- ZnInGaSnN4 (Amm2), Cm order with 50% unlike pairs: PET-OMat-S (machine-learned potential) volume 13.9 Å3/atom
- C12H16CdN2O8 (C2/m, No. 12), at 4.5 GPa: rVV10 volume 8.3 Å3/atom [experiment: C12H16CdN2O8 (C2/m) at ambient pressure: volume = 9.86 Å³/atom (293 K, diffraction)]
- La4Au3Pb (Pmm2, No. 25): PET-OMat-S (machine-learned potential) volume 29.6 Å3/atom
- Nb10FeCo (I4/mmm, No. 139): r2SCAN volume 16.9 Å3/atom
- Ni3Cu5 (P4mm), +1% uniaxial strain along [110]: EAM (force field) volume 11.7 Å3/atom
- NbMoSi (Pnma, No. 62), at 5 GPa: PBEsol volume 14.9 Å3/atom
- MgTiH6 (R-3): WC volume 8.1 Å3/atom
- Co3Ge (P6_3/mmc, No. 194): r²SCAN+rVV10 volume 11.2 Å3/atom
- Ge4SiC3 (Pmm2, No. 25): rev-vdW-DF2 volume 17.6 Å3/atom
- Ti2Ru7 (Fmmm, No. 69), +1% strain applied along the [001] axis: r2SCAN volume 14.6 Å3/atom
- BaHgSi (P6_3/mmc, No. 194): MACE-MPA-0 (machine-learned potential) volume 29.9 Å3/atom
- MgPd2Ag (Fm-3m, No. 225): rSCAN volume 15.9 Å3/atom
- Cd7S5SeTe (R3m, No. 160): r2SCAN volume 27.3 Å3/atom
- Y5Ge2O12 (C2/m, No. 12), -3.6% strain applied along the [100] axis: PBEsol volume 12.4 Å3/atom
- ZrTiSn2Se2 (P4mm, No. 99), at 1 GPa: N12 volume 20.2 Å3/atom
- ZrNiSn (Cmcm, No. 63): rev-vdW-DF2 volume 18.8 Å3/atom [experiment: ZrNiSn (F-43m): volume = 19.04 Å³/atom (diffraction)]
- Ag2ZnSiSSe3 (P1, No. 1): PET-OMAD-S (machine-learned potential) volume 22.5 Å3/atom
- Al2NP (R3m), at 6 GPa: WC volume 14.3 Å3/atom
- TaRu2Co (Pmm2, No. 25): PBEsol volume 13.5 Å3/atom
- BaLi4P2 (Cmmm, No. 65): r²SCAN+D3(BJ) volume 20.4 Å3/atom
- Cs5KBi2 (P-6m2, No. 187): SevenNet-0 (machine-learned potential) volume 55.8 Å3/atom
- Fe3Al4 (I4/mmm, No. 139): SevenNet-l3i5 (machine-learned potential) volume 12.6 Å3/atom
- InGeSb (R3m, No. 160): r2SCAN volume 26.4 Å3/atom
- ZrMoSi (Pnma, No. 62), +1.5% (001) biaxial strain: PBEsol volume 16.9 Å3/atom